First-principles data

1. HfMn3Ga8 (No. 156), at 1.5 GPa: r²SCAN magnetization M 0.92 μB per atom
2. NiO (No. 139), spins up-up-down: PBEsol+U+SOC magnetization M 0.33 μB per atom
3. MnBr2Cl (Ama2): HSE12 magnetization M 1.00 μB per atom
4. In2MnZnF6 (Fm-3m), -1% uniaxial strain along [110]: PBEsol magnetization M 0.50 μB per atom
5. Sc5FeTe4 (No. 87), at 0.5 GPa: r²SCAN magnetization M 0.10 μB per atom
6. L10 FePt (P4/mmm), at 8 GPa: HSE03 magnetization M 1.79 μB per atom; vs experiment: FePt (P4/mmm) at ambient pressure: net moment = 1.7 μB/atom
7. Rb4MoS4 (No. 215), +3.6% shear strain between [110] and [001]: LDA magnetization M 0.22 μB per atom
8. CoNiAl2 (No. 225), on the lattice of NiAgAl2: PBEsol magnetization M 0.21 μB per atom